| compound | space group | system | functional | remark | result | experiment |
|---|---|---|---|---|---|---|
| BiSb3Te6 | - | free-standing 2D crystal, ε_biax = +0.5% in plane | PBEsol | - | mean electron effective mass 0.09 m_e | - |
| Ti3V3Al2C4 | P3m1 | - | PBE | - | formation energy -0.69 eV/atom | - |
| RbPbI2Br | P4/mmm | P = 3 GPa | SCAN | - | volume 41.6 Å³/atom | - |
| SiGe7 | P-43m | -1% biaxial strain in the (110) plane | Tersoff (force field) | - | energy relative to the unstrained cell 2.576 meV/atom; mean in-plane stress, positive in tension -1.883 GPa | - |
| Hf3Zr3CN5 | P2/m | - | PET-MAD-S 1.6 (machine-learned potential) | - | formation energy -1.85 eV/atom | - |
| TlAlF4 | I4/mcm | - | HSE06@PBE | - | calculated band gap 5.33 eV | - |
| SiGe | Cm | -3% uniaxial deformation along [100] | LDA | - | lattice constant a 14.04 Å; lattice constant b 3.905 Å; lattice constant c 9.375 Å; density 4.063 g/cm³; mean distance to the nearest neighbour 2.350 Å; shortest distance from Si to its first shell of neighbours 2.327 Å | - |
| YGa3N4 | C2/m | - | PBE | - | density 6.426 g/cm³; mean distance to the nearest neighbour 2.100 Å; lattice constant a 10.34 Å; lattice constant b 3.143 Å; lattice constant c 5.683 Å; β of the conventional cell 97.88 ° | - |
| AgAlAs2P2 | C2 | P = 1 GPa | PBEsol | - | volume 20.0 Å³/atom | - |
| PbSn | P63/mmc | - | PBE | - | density of states within about 0.2 eV of the Fermi level 0.540 states/eV per atom; mean Fermi velocity 9.468 10⁵ m/s | - |
| FeNiAs2O8 | Pc | - | PBE+U | - | net magnetic moment 0.17 μB/atom | - |
| WSeTe | - | free-standing 2D crystal, ε_biax = +1% in plane | HSE06@PBE | - | calculated band gap 1.68 eV | - |
| AuBSe2 | P3m1 | - | HSE06 | - | calculated band gap 0.00 eV | - |
| PtPdNi2Si4 | Pm | - | PBE | - | density of states within about 0.2 eV of the Fermi level 0.272 states/eV per atom | - |
| C (carbon) | - | free-standing 2D crystal | PBE | - | lattice constant a 2.465 Å; mean distance to the nearest neighbour 1.423 Å; height between the outermost atoms 0.000 Å | - |
| TaNb2P3 | Cm | - | LDA | - | density of states within about 0.2 eV of the Fermi level 0.220 states/eV per atom | - |
| 3R-MoS2 | R3m | +1% biaxial strain in the (0001) plane | PET-MAD-S 1.6+D3(BJ) (machine-learned potential) | - | energy relative to the unstrained cell 3.338 meV/atom; mean in-plane stress, positive in tension 2.893 GPa | - |
| LaScO3 (lanthanum scandium oxide) | P3m1 | - | PBE | - | volume 14.2 Å³/atom | LaScO3 (Pnma): volume = 13.31 Å³/atom (diffraction) |
| In4NPAs2 | Cm | - | WC | doubtful: it includes the strain energy of another functional's geometry | energy relative to the Pm order with 62% unlike pairs 13.95 meV/atom | - |
| Mn3Ag2Cu5 | P4/mmm | - | PBEsol | - | mean distance to the nearest neighbour 2.577 Å; lattice constant a 2.820 Å; lattice constant c 16.61 Å; mean distance from the Cu site to its 12 nearest neighbours 2.671 Å | - |
| SnSiO4 | Cmmm | (001) biaxial strain, ε = +2.4% | PET-OMAD-S (machine-learned potential) | without LO-TO splitting | highest zone-center phonon frequency 776 cm-1 | - |
| Al3Ga3WO12 | R3 | at 6 GPa | PBEsol | - | volume 9.3 Å³/atom | - |
| 3C-SiC | F-43m | +2.4% shear strain between [001] and [110] | PBE+D4 | doubtful | mean electron effective mass 0.29 m_e | unstrained SiC (zincblende, F-43m): electron mass = 0.31 m_e |
| CrP (chromium(III) phosphide) | P-6m2 | - | MACE-MPA-0 (machine-learned potential) | - | energy relative to the Pnma structure 114.6 meV/atom | - |